Crystal	Space group	Theory	Volume per atom [Å³ per atom]	observed
BaPtV2O8 (barium platinum vanadium oxide)	C2/m, No. 12	r²SCAN	15.2	-
Li2ZnSiTe4	I-42m, No. 121	r²SCAN+rVV10	28.4	-
TiO2 (titanium(IV) oxide)	P-31m, No. 162	r²SCAN+rVV10	10.1	TiO2 (P42/mnm): volume 10.40 Å³/atom (diffraction)
intermetallic LiMo2Al5	P4/mmm, No. 123	r²SCAN	14.6	-